| formula | symmetry | case | experiment | functional | remark | result |
|---|---|---|---|---|---|---|
| InTe | No. 187 | +0.75% (0001) biaxial strain | - | PBE+D3(BJ) | - | ε_⊥ (normal to the (0001) plane) -0.576 % |
| Cd₃S₂Se | No. 8 | -2.25% (100) biaxial strain | - | LDA | - | orientationally averaged effective hole mass (harmonic average) 0.220 m_e; E_strain 5.745 meV/atom; average of the two in-plane principal stresses (tension taken as positive) -1.612 GPa |
| GePb₄SeTe₄ | No. 160 | -0.8% (0001) biaxial strain | - | MACE-MPA-0 (machine-learned potential) | - | E_strain 0.693 meV/atom; average of the two in-plane principal stresses (tension taken as positive) -0.423 GPa |
| ordered In₀.₇₅Ga₀.₂₅Se₀.₅S₀.₅ | No. 156 | +1.5% (0001) biaxial strain | - | HSE06@PBE | - | calculated bandgap 0.57 eV |
| 3R-S₂W | No. 160 | - | S2W (P63/mmc): highest zone-centre phonon = 438 cm⁻¹ (at 300 K, by infrared reflectance, on a pressed pellet) | LDA | without LO-TO splitting | highest Γ-point phonon frequency 437 cm⁻¹ |
| Pb₂Pt₃STe | No. 160 | -1% uniaxial strain parallel to [0001] | - | PBE | - | a-axis lattice constant 6.346 Å; lattice parameter c 14.37 Å; mass density 11.52 g/cm³; avg. NN distance r_NN 2.555 Å; minimum distance from S to its nearest neighbors 2.328 Å; longest S bond length in the first coordination shell 2.328 Å |
| CCr2 | P-3m1 | - | - | PBE | without LO-TO splitting | highest Γ-point phonon frequency 689 cm⁻¹ |
| ordered InP₀.₂As₀.₄Sb₀.₄ | No. 160 | -1.5% (0001) biaxial strain | - | PBE | - | volume per atom 31.0 A^3/atom |
| PtSi | No. 198 | - | PtSi (Pnma): formation enthalpy = -120 kJ/mol (298.15 K) | LDA | doubtful: it includes the strain energy of another functional's geometry | E_form -0.50 eV atom⁻¹ |
| ordered In₀.₂₅Ga₀.₇₅As₀.₅Sb₀.₅ | No. 156 | +2.4% (0001) biaxial strain | - | PW91 | - | E_strain 10.28 meV/atom; average of the two in-plane principal stresses (tension taken as positive) 2.317 GPa |
| hcp Sn | - | - | Sn (I41/amd): volume = 27.05 Å³/atom (diffraction) | LDA | - | volume per atom 26.1 A^3/atom |
| B31 NiSi | - | -1.2% uniaxial strain parallel to [001] | NiSi (Pnma): highest zone-centre phonon = 398 cm⁻¹ (film, Raman scattering at room temperature) | CHGNet 0.3.0 (machine-learned potential) | without LO-TO splitting | highest Γ-point phonon frequency 316 cm⁻¹ |
| AsNaZn | No. 129 | +2.25% (001) biaxial strain, out-of-plane dimension fixed | - | SevenNet-l3i5 (machine-learned potential) | without LO-TO splitting | highest Γ-point phonon frequency 172 cm⁻¹ |
| ordered Ga₀.₅Al₀.₅As₀.₅Sb₀.₅ | No. 156 | - | - | rSCAN | without LO-TO splitting | highest Γ-point phonon frequency 360 cm⁻¹ |
| N₈Si₃Zr₃ | No. 166 | - | - | PBE | - | effective mass of electrons 0.52 m_e |
| ClNa | - | +1% uniaxial strain parallel to [001] | unstrained ClNa (ClNa type, Fm-3m): band gap = 8.5 eV | PBEsol | - | calculated smallest valence-to-conduction band gap at the same k-point 4.990 eV |
| Cs₄O₆TeW | No. 143 | +6.75% [11̄00]/[112̄0] shear strain | - | B3LYP | - | calculated smallest valence-to-conduction band gap at the same k-point 3.869 eV |
| BaHfMoO₆ | No. 216 | - | - | PBE0@PBE | - | calculated smallest valence-to-conduction band gap at the same k-point 3.780 eV |
| GeO₄Ti | No. 109 | - | - | PBE | - | E_form -2.29 eV atom⁻¹ |
| sigma-Ni₂O₇P₂ | No. 14 | +1% (001) biaxial strain | - | PBE+U | not the ground state | net magnetization 0.36 μB per atom |
| AuBiNF | P3m1 | - | - | rev-vdW-DF2 | - | orientationally averaged effective hole mass (harmonic average) 1.381 m_e |
| TiPtZn2 | Fm-3m | - | - | PBE | - | mean Fermi speed 2.084 10⁵ m/s |
| Ba₂NbO₆Ru | No. 123 | uniaxially strained by +3% along [110], zero transverse strain | - | LDA | - | net magnetization 0.08 μB per atom |
| CsCl-type CsI | No. 221 | under an applied pressure of 8 GPa | - | PBE | doubtful | orientationally averaged effective hole mass (harmonic average) 0.585 m_e |
| FeMgO₃ | No. 148 | +4.5% (0001) biaxial strain | - | PBE | - | a-axis lattice constant 5.177 Å; lattice parameter c 13.26 Å; mass density 4.149 g/cm³; avg. NN distance r_NN 1.952 Å; minimum distance from O to its nearest neighbors 1.920 Å; longest O bond length in the first coordination shell 2.229 Å |
| B2 NiAl | Pm-3m | - | volume = 11.96 Å³/atom (diffraction) | PBE | - | volume per atom 12.1 A^3/atom |
| AlAsGa₃N₃ | No. 160 | - | - | PBEsol | - | mass density 5.459 g/cm³; avg. NN distance r_NN 2.006 Å; a-axis lattice constant 3.291 Å; lattice parameter c 34.36 Å; avg. NN distance at the N site (4 neighbors) 1.979 Å |
| ZrMoN2 | R-3m | +1.5% biaxial strain in the (10-10) plane, other dimensions held | - | PET-OMat-S (machine-learned potential) | - | E_strain 8.711 meV/atom; average of the two in-plane principal stresses (tension taken as positive) 8.051 GPa |
| BaHfP₂ | No. 166 | under an applied pressure of 1.5 GPa | - | r²SCAN | - | average DOS within approximately ±0.2 eV of the Fermi level 0.140 states/eV per atom |
| CoF₆K₂Pd | No. 123 | at the lattice parameters of K₂CoNiF₆ | - | PBEsol | doubtful: a missing or small moment may come from starting with too little spin, or none | net magnetization 0.25 μB per atom |
| C₂HfTa | No. 123 | - | - | PBEsol | - | lowest zone-centre optic mode frequency (negative when imaginary) 163.3 cm⁻¹ |
| YNbO4 | P2/c | -0.75% biaxial strain in the (010) plane | unstrained YNbO4 (C2/c): density = 5.52 g/cm³ | PBE | - | a-axis lattice constant 5.097 Å; cell length b 5.531 Å; lattice parameter c 5.302 Å; mass density 5.492 g/cm³; avg. NN distance r_NN 1.974 Å; minimum distance from O to its nearest neighbors 1.865 Å |